Calculations on TiB (Pnma) with r2SCAN meta-GGA yield a volume of 10.6 Å³ per atom. In experiments on it, the volume is 10.67 Å³/atom (diffraction). Calculations on ordered HgS0.75Te0.25 (R3m) with Stillinger-Weber (force field) yield a volume of 26.9 Å³ per atom. With DFT-LDA, we obtain for ordered AgBTe0.5SSe0.5 (C2) a volume of 17.6 Å³ per atom. With vdW-DF-cx, we obtain for NaLaIn2Cl6 (R3) a volume of 30.8 Å³ per atom. With BEEF-vdW, we obtain for SrAgO2 (P4/mmm) (+1.6% uniaxial strain along [001]) a volume of 15.9 Å³ per atom. Calculations on Cu2AgSbTe4 (I-42m) (at 2 GPa) with r2SCAN meta-GGA yield a volume of 28.5 Å³ per atom. Calculations on ordered Si0.5Sn0.5 (P63mc) with GFN1-xTB (tight binding) yield a volume of 27.5 Å³ per atom. Calculations on V2SrO6 (C2/m) with r2SCAN+D3(BJ)-ATM yield a volume of 12.9 Å³ per atom. When V2SrO6 (Pnma) is measured, the volume is 12.49 Å³/atom (diffraction). Calculations on CdPbSe2 (R-3m) (-1% uniaxial strain along [0001]) with r2SCAN meta-GGA yield a volume of 26.0 Å³ per atom. Calculations on Cd2InTlF4Cl2 (I4mm) (at 1 GPa) with r2SCAN-L yield a volume of 20.8 Å³ per atom. Calculations on Au3V (R-3m) with r2SCAN meta-GGA yield a volume of 17.1 Å³ per atom. Calculations on HfMgSb (P4/nmm) with rSCAN yield a volume of 22.6 Å³ per atom.